DFT results

According to GGA-PBEsol, In3GaN4 (R3m) has a mean atomic volume of 14.5 A^3/atom.

According to GGA-PBE, karrooite (MgTi2O5) (Cmcm) has a mean atomic volume of 11.6 A^3/atom. Measurements on MgTi2O5 (Cmcm) find a volume of 11.37 Å³/atom (diffraction).